## tetragonal Cd3Cr8GeS16 (P-4m2)
r2SCAN results
incompressibility: 85 GPa

## KAuO2 (Pmmm)
r2SCAN results
average volume per atom: 15.9 Å³ per atom
observed: volume = 15.75 Å³/atom (diffraction)

## zavaritskite (bismuth oxide fluoride) (P4/nmm), (001)-oriented surface
r2SCAN results
remark: may be polar
surface energy γ: 2.07 J m⁻²

## tetragonal Mn2Ir (I41/amd)
r2SCAN results
largest local moment: 3.63 μB
μ_0M_s: 0.00 T
modulus of the electron spin polarization P(E_F): 0.00 %
energy by which FM order is favored over the best competing order: -421 meV per magnetic atom